{"compound": "zirconium tin sulfide (ZrSnS3)", "space_group": "Pnma, No. 62", "method": "DD-r2SCANH with spin-orbit coupling", "calculated band gap [eV]": 1.88, "experimental value": "band gap = 1.21 eV (powder, optical measurement)"}
{"compound": "beryllium chromium nitride (Be3CrN4)", "space_group": "Pmn2_1, No. 31", "method": "hybrid DFT (HSE06)", "calculated band gap [eV]": 2.88}
{"compound": "Br3Cs4Si", "space_group": "I-43m, No. 217", "method": "hybrid DFT (HSE06)", "calculated band gap [eV]": 2.16}
{"compound": "H4O5Sr3", "space_group": "P-3m1, No. 164", "method": "r2SCAN+rVV10", "calculated band gap [eV]": 3.91}